Calculated properties

crystal  symmetry  system  observed  functional  remark  result
Be5Fe  F-43m  +1.5% uniaxial strain along [001]  -  DFT (r2SCAN)  -  density of electronic states g(E) within roughly 0.2 eV on either side of the Fermi level 0.470 states/eV per atom; spin polarization around the Fermi energy -70.50 %; largest atomic spin magnetic moment 1.906 μ_B; E_strain 1.736 meV atom⁻¹; uniaxial stress σ (positive in tension) 4.022 GPa
NbRu2CoAl2  Pmma  -  -  hybrid DFT (HSE06)  -  density of electronic states g(E) within roughly 0.4 eV on either side of the Fermi level 0.233 states/eV per atom; spin polarization around the Fermi energy 8.67 %; largest atomic spin magnetic moment 0.991 μ_B
InSbSSe2  P3m1  -  -  DFT (LDA)  -  hole effective mass mh* harmonically averaged over directions 0.477 m_0; median of the optical transition energies 2.882 eV
Pd₂Ni₅Mn  I4/mmm  -  -  DFT-PBEsol  -  density ρ 9.944 g cm⁻³; mean distance to the closest neighbouring atom 2.490 Å; lattice constant a 3.643 Å; cell length c 14.13 Å; ⟨d⟩ from the Pd site to its 12 NNs 2.602 Å
HfSc₂Ba₃O₉  P3̄m1  +1% biaxial strain in the (0001) plane, other dimensions held  -  vdW-DF-cx  -  theoretical electronic band gap 0.00 eV
Lu₂S₂Te  P3̄m1  -  -  SOGGA  -  theoretical direct band gap 1.978 eV
Cs2SrZn2S4  C2/m  -  -  DFT-PBEsol  -  atomic volume 27.1 Å³/atom
Mg₅Eu  P6/mmm  -  -  DFT-PBEsol  without LO-TO splitting  top zone-centre optical mode 306 cm⁻¹
Cu3Au-type Cu₃Pt  -  +1% biaxial strain in the (110) plane  -  vdW-DF  doubtful  avg. Fermi velocity vF 5.933 10⁵ m/s
ZrTaCN  R3̄m  -  -  DFT (r2SCAN)  -  atomic volume 11.7 Å³/atom
CrVZrN3  P3m1  -0.75% biaxial strain in the (0001) plane  -  DFT (r2SCAN)  doubtful  atomic volume 10.0 Å³/atom
WOF₄  C2/c  -  WOF4 (C2/m): volume = 14.86 Å³/atom (diffraction)  BEEF-vdW  -  atomic volume 16.2 Å³/atom
Mg4Pt3Zn  P4/mmm  -  -  r2SCAN-L  doubtful: it includes the strain energy of another functional's geometry  formation enthalpy -0.69 eV/atom
corundum-type In₂O₃  R3̄c  -3% uniaxial strain along [1-100]  unstrained In2O3 (corundum (α), R-3c): optical gap = 3.7 eV  BLYP  -  theoretical electronic band gap 1.23 eV
LuSe₅  Cmcm  at 1.5 GPa  -  r2SCAN+D3(BJ)  -  density of electronic states g(E) within roughly 0.4 eV on either side of the Fermi level 0.449 states/eV per atom
AlGa₃BP₅  R3m  -  -  DFT-PBEsol  -  formation enthalpy -0.29 eV/atom
beta-Pt₂Si  -  +6.75% shear strain between [1-100] and [0001]  -  DFT (r2SCAN)  -  density of electronic states g(E) within roughly 0.2 eV on either side of the Fermi level 0.200 states/eV per atom; E_strain 19.52 meV atom⁻¹; shear stress σs 6.198 GPa
Pd₂ZrBaSb₂  P3̄m1  +3% biaxial strain in the (0001) plane  -  MS-PBEl  -  theoretical electronic band gap 0.00 eV
Zr2B3  Cmcm  +1% uniaxial strain along [001]  -  DFT-PBEsol  -  density of electronic states g(E) within roughly 0.2 eV on either side of the Fermi level 0.394 states/eV per atom; E_strain 1.639 meV atom⁻¹; uniaxial stress σ (positive in tension) 4.693 GPa
C₁₄H₆Br₂O₂  P1̄  at 2 GPa  -  optB86b-vdW  -  theoretical direct band gap 1.101 eV
ordered Sc₀.₆Ga₀.₄N  I4̄m2  -  -  hybrid DFT (HSE06)  -  theoretical direct band gap 3.224 eV
Zr₄BN₃  Pm3̄m  at 2 GPa  -  hybrid DFT (HSE06)  -  atomic volume 12.3 Å³/atom
Nb₂Ta₆Hf  P3̄m1  -  -  DFT-PBEsol  -  atomic volume 18.0 Å³/atom
In4AlP3Sb2  Imm2  on the lattice of In4AlAs3Sb2  -  MS0  doubtful: the gap is so narrow that the bands may be crossed or inverted  theoretical direct band gap 0.065 eV